First-principles data

compound, symmetry, case, experiment, functional, remark, electron affinity χ [eV]
tetragonal BiLaOS2, P4/nmm, "two-dimensional (2D) nanosheet, 1 layer", -, PBE+D3(BJ), -, 4.25
wurtzite CdTe(10-10) surface, P63mc, 4.0 Å film, CdTe (F-43m): electron affinity = 4.28 eV, r²SCAN+D4, -, 3.42
ScAlN2, P3m1, "(11-20) surface, 8.3 Å film", -, LDA, -, 2.18
InGaS3, R32, "(10-10) surface, 7.4 Å film", -, PBE, -, 4.96
2H-AsGa(11-20) surface, -, 8.0 Å film, AsGa (F-43m): electron affinity = 4.07 eV (300 K), PBE+D4, -, 3.60
monoclinic MoS7TeW3, Cm, "two-dimensional (2D) nanosheet, 1 layer", -, r²SCAN+D3(BJ), doubtful, 3.68
rhombohedral Bi2GeTe4, R3m, "two-dimensional (2D) nanosheet, 1 layer", -, LDA, doubtful, 5.02
SrFCl, P63/mmc, "(11-20) surface, 8.2 Å film", -, PBEsol, -, 1.48
trigonal B3P2Sb(11-20) surface, P3m1, 8.5 Å film, -, PBE, -, 4.77
Bi2Te3, R-3m, "sheet, 2 layers", Bi2Te3 (R-3m): electron affinity = 5.2 eV, HSEsol, -, 4.52
WSe2, -, sheet, -, HSE06, -, 3.21
hexagonal Ge3O9Sb2, P63/m, "two-dimensional (2D) nanosheet, 2 layers", -, rev-vdW-DF2, -, 2.56
ScN, -, "(001) film, about 11 Å thick, with In for the outermost Sc", -, revPBE, -, 3.59
Hg2AsI, R3m, "(11-20) surface, 6.7 Å film", -, PBE, -, 3.76
H2KNa, -, "(110)-oriented film, about 10 Å thick ({100} on the underlying cubic axes)", -, PBE, -, 0.80
Al2O3, -, "(0001) film, about 9 Å thick", -, optB88-vdW, -, 1.93
orthorhombic O5Ta2(010) surface, Pmmn, 6.5 Å film, O5Ta2 (phase not stated): electron affinity = 3.3 eV, PBEsol, -, 3.78
monoclinic GeO4Si(001) surface, P21, 7.1 Å film, -, PBE, -, 5.35
rhombohedral BaF2I2Sr(11-20) surface, R-3m, 8.5 Å film, -, PBEsol, -, 2.39
scheelite-type AgO4Re(001) surface, -, 8.7 Å film, -, PBEsol, -, 5.30
orthorhombic SeSn, Pnma, "two-dimensional (2D) nanosheet, 3 layers", "SeSn (orthorhombic (GeS-type, Pnma)): electron affinity = 4.03 eV ((100) face, photoemission plus optical absorption)", LAK, -, 3.24
α-cristobalite GeO2, P41212, "(001) surface, 7.2 Å film", -, PBE+D3, -, 5.85
tetragonal O4SiTi(110) surface, I41md, 6.6 Å film, -, revPBE, -, 5.36
BiSbSe2Te, -, two-dimensional (2D) nanosheet, -, PBE, doubtful, 5.10
monoclinic HfO4Ti(001) surface, P2/c, 5.1 Å film, -, PBE, -, 3.19
trigonal AsIn2N(11-20) surface, P3m1, 3.9 Å film, -, PBEsol, -, 3.78
orthorhombic GeTe4Zr(110) surface, Cmc21, 3.8 Å film, -, PBE, -, 3.86
trigonal AgAs2LaZn(11-20) surface, P3m1, 4.3 Å film, -, PBEsol, -, 3.01
tetragonal Hg5Se4Te(100) surface, I-4m2, 6.6 Å film, -, PBEsol, -, 4.57
anatase-type O2Zr(001) surface, I41/amd, 13.5 Å film, O2Zr (phase not stated): electron affinity = 2.5 eV, PBE, -, 2.82
MoS2, -, two-dimensional (2D) nanosheet, -, PBEsol, -, 4.18
cubic BeTe(110) surface, F-43m, 17.8 Å film, -, PBEsol, -, 3.76